Formula, Symmetry, Case, Theory, Remark, Static relative permittivity, experiment
KCl, -, -, DFT-PBE, -, 5.6, "static permittivity = 4.64 (302.5 K, at 1 MHz)"
ZnSn3O4, "I4mm, tetragonal", +1% uniaxial strain along [001], PBE+D3(BJ), -, 16.2, -
M-YNbO4, -, -, DFT-PBEsol, -, 20.6, -
TiGe3O8, "C2/m, monoclinic", on the lattice of TiSi3O8, DFT-PBE, -, 19.6, -
ordered Sr0.5Ca0.5O, "P-6m2, hexagonal", on the lattice of BaCaO2, DFT-PBEsol, -, 25.2, -
LiI, "P6_3mc, hexagonal", +2.4% biaxial strain in the (0001) plane, DFT-PBE, -, 5.4, unstrained LiI (Fm-3m): static permittivity = 16.85
ordered Mg0.75Zn0.25Se, "P-43m, cubic", -, DFT-PBEsol, -, 8.0, -
AlN, -, -4.5% uniaxial strain along [11-20], DFT-PBE, -, 8.5, "unstrained AlN (wurtzite, P63mc): static permittivity = 9.14 (quoted from earlier experiment)"
ordered Cd0.5Zn0.5S, "P3m1, trigonal", +0.75% uniaxial strain along [1-100], DFT-PBE, doubtful, 9.9, -
ordered Cd0.5Zn0.5S0.5Se0.5, "Pmm2, orthorhombic", at 0.5 GPa, DFT-PBEsol, doubtful, 10.3, -
ReO3-type AlF3, -, +1.5% biaxial strain in the (111) plane, DFT-PBEsol, -, 4.8, unstrained AlF3 (R-3c): static permittivity = 6
rock-salt RbF, Fm-3m, -, DFT-r2SCAN, -, 6.1, static permittivity = 6.48 (290 K)
LaTeCl, P63mc, -, PBE+D3(BJ), -, 13.0, -
Cu2ScAlO4, P-3m1, on the lattice of Cu2GaAlO4, DFT-PBEsol, -, 11.5, -
HfGeO4, C2/m, on the lattice of HfTiO4, DFT-r2SCAN, -, 18.6, -
ordered MgS0.25Se0.25Te0.5, "P3m1, trigonal", -, DFT-PBE, -, 8.0, -